## LiOH [P4/nmm], -2% biaxial strain in the (001) plane
r2SCAN+D3(BJ) results
ε⊥ (normal to the (001) plane): 2.270 %

## Ti2TaNbRu4 [P4/mmm], -1% uniaxial strain along [110]
PBE results
remark: doubtful
average DOS within approximately ±0.2 eV of the Fermi level: 0.876 states/eV per atom

## SrHfMn2Ga10 [Pmmm], biaxially strained by -1.2% in the (001) plane
LDA results
distance from manganese to the furthest atom in its first coordination sphere: 2.465 Å
ε⊥ (normal to the (001) plane): 0.669 %

## Co4SiGe [P-6m2]
PET-OMat-S (machine-learned potential) results
cell volume per atom: 11 Å³/atom

## SbGaN2 [P3m1]
rSCAN results
calculated band gap Eg: 0.3 eV

## Pt3Fe [P4/mmm]
MACE-MPA-0 (machine-learned potential) results
formation energy from the elements: -0.2 eV/atom
measured: Pt3Fe (Pm-3m): formation enthalpy = -82.6 kJ/mol (give or take 0.024)

## YPt2Si2 [P4/nmm]
PBEsol results
remark: doubtful
average DOS within approximately ±0.2 eV of the Fermi level: 0.500 states/eV per atom

## BaMgGa4 [Pmmm]
PBE results
lowest Γ-point phonon frequency excluding acoustic modes (imaginary reported as negative): 38.22 1/cm

## Mg3HgSeTe3 [R3m]
revTPSS results
remark: doubtful: it includes the strain energy of another functional's geometry
formation energy from the elements: -0.8 eV/atom

## WZ InP
GFN1-xTB (tight binding) results
elastic tensor component C44: 20.26 GPa
Poisson's ratio from the Hill-averaged bulk and shear moduli: 0.335
empirically predicted hardness HV: 3.782 GPa
longitudinal sound speed in the polycrystalline material: 4.723 km s⁻¹
S-wave velocity of the polycrystalline material: 2.351 km s⁻¹
elastic Debye temperature θD: 262.7 K
measured: InP (F-43m): microindentation hardness = 4.3 GPa (300 K), longitudinal speed of sound = 5.13 km/s, transverse speed of sound = 3.1 km/s, Debye temperature = 321 K; InP (zincblende, F-43m): Poisson's ratio = 0.369 (300 K, stress and strain within {111} plane; derived from measured elastic constants, ultrasonic wave velocity)

## Pb2Se2VO8Cl [P2_1]
RPBE results
harmonic average of the effective mass of holes over crystal directions: 3.649 m_e

## HfCoGe2Si2 [C2], P = 5 GPa
PET-OMat-S (machine-learned potential) results
cell volume per atom: 15 Å³/atom

## TiWIn6 [C2/m]
PBE results
⟨d⟩ from the In site to its 12 NNs: 3.106 Å

## WMo3Te8 [Pmm2], +2% biaxial strain in the (010) plane
HSE06@PBE results
calculated band gap Eg: 1.0 eV

## SrLaCoO4 [Cmcm]
PW91 results
remark: doubtful
cell volume per atom: 13 Å³/atom

## WAs [I4_1md]
MACE-MPA-0 (machine-learned potential) results
elastic tensor component C44: 77.39 GPa